Simulation summary

When the (10-10) facet of dhcp Al (slab thickness = 12.4 Å) is calculated with PBE+D3(BJ) (remark: doubtful), the density of states within about 0.2 eV of the Fermi level is 0.365 states/eV per atom.
We ran HSE06@PBE on 3R-MoS2 (space group R3m) and found that its calculated band gap is 1.25 eV.
We ran GFN1-xTB (tight binding) on cubic Al4As3P (space group P-43m) and found that its volume is 21.5 Å³/atom.
We ran PBE+D3 on a sheet of CuSnO2 (space group P4mm) (3 layers) (remark: doubtful) and found that its density of states within about 0.2 eV of the Fermi level is 0.372 states/eV per atom.
We ran PBEsol on a Si_C center in trigonal CHfN2Nb2 (space group P-3m1) (1 out of 4) and found that its lattice constant a is 3.190 Å, its lattice constant c is 7.827 Å, its mean distance from the doped site to its 6 nearest neighbours is 2.454 Å and its change in volume per atom is 4.781 %.
When tetragonal Ba2F2GaO4Sc (space group I4/mmm) is calculated with r2SCAN+rVV10, the elastic Debye temperature is 507.1 K.
We ran HSE06@PBE on the (010) surface of Ta2O5 (space group Cmmm) (19.5 Å film) and found that its calculated smallest direct gap is 3.855 eV. In the lab, bulk Ta2O5 (Amm2) shows a band gap of 4.0 eV (powder, diffuse reflectance).
We ran MACE-MPA-0 (machine-learned potential) on hexagonal PTa (space group P-6m2) and found that its formation energy is -0.85 eV/atom.
We ran LDA on a Mn_Fe center (next to 4 Co and 4 Ni) in orthorhombic Co4Fe5Ni (space group Cmmm) (10% Mn substitution) and found that its density of states within about 0.4 eV of the Fermi level is 0.989 states/eV per atom, its spin polarisation near the Fermi level is -55.53 %, its net spin moment of the cell is 42.05 μB and its largest spin moment on one atom is 2.907 μB.
We ran HSE06@PBE on the (11-20) facet of rhombohedral AlGaP2 (space group R3m) (slab thickness = 7.8 Å) and found that its electron affinity is 3.96 eV.
When the (110) surface of Heusler Co2MnSi (space group Fm-3m) (7.9 Å film) is calculated with PBE, the density of states within about 0.2 eV of the Fermi level is 0.681 states/eV per atom, the spin polarisation near the Fermi level is 15.43 % and the largest spin moment on one atom is 3.362 μB.
We ran vdW-DF-C09 on a nanosheet of S8SnTiZr2 and found that its calculated band gap is 0.62 eV.
When Sn substituting for In in InAuSb2 (space group R3m) (1 in 7) is calculated with LAK, the density of states within about 0.4 eV of the Fermi level is 0.577 states/eV per atom.
When a N_O center in rhombohedral MgO2Zn (space group R-3m) (biaxially strained by -1.5% in the (0001) plane ({111} in cubic notation), substituted fraction 1/26) is calculated with PBEsol, the net spin moment of the cell is 1 μB and the largest spin moment on one atom is 0.376 μB.
We ran PBE on the (11-20) surface of GeSiCSn (space group P3m1) (3.8 Å film) and found that its ionization energy is 4.73 eV.
When a Cu_Mn center in orthorhombic MnRb2S2 (space group Ibam) (1 out of 6) is calculated with r2SCAN+rVV10 (remark: not the ground state), the net spin moment of the cell is 24 μB and the largest spin moment on one atom is 4.208 μB.
We ran PBEsol on NbV (space group Pm-3m) (remark: doubtful: the cell and its end members may not have kept one structure) and found that its energy of mixing from V and Nb in the Im-3m structure is 57.58 meV/atom.
When the (110) facet of gamma-BLiO2 (slab thickness = 8.9 Å) is calculated with PBE, the electron affinity is 1.01 eV.
We ran HSE06@PBE on the (100) surface of AlTaO4 (space group C2/m) (17.4 Å film) and found that its calculated band gap is 5.70 eV.
We ran GFN1-xTB (tight binding) on HfPbSi4N8 (space group R3m) and found that its bulk modulus is 166 GPa.
When CuPt-ordered GaInSb2 (space group R3m) is calculated with MACE-MPA-0 (machine-learned potential), the volume is 33.0 Å³/atom.
When orthorhombic Si6Ta2W (space group C222) is calculated with SevenNet-0 (machine-learned potential), the shear modulus (Hill average) is 64.56 GPa, the Young's modulus (Hill average) is 174.4 GPa, the Poisson's ratio (Hill average) is 0.350, the longitudinal speed of sound in a polycrystal is 5.524 km/s, the transverse speed of sound in a polycrystal is 2.650 km/s and the elastic Debye temperature is 365.2 K.
When orthorhombic CGe2Si2Sn (space group Imm2) is calculated with PBEsol, the density of states within about 0.2 eV of the Fermi level is 0.019 states/eV per atom.
When a V_Ti⁰ center (site 3 of 3) in orthorhombic Al8TaTi3 (space group Imm2) (24-atom supercell) is calculated with rev-vdW-DF2, the density of states within about 0.4 eV of the Fermi level is 0.438 states/eV per atom.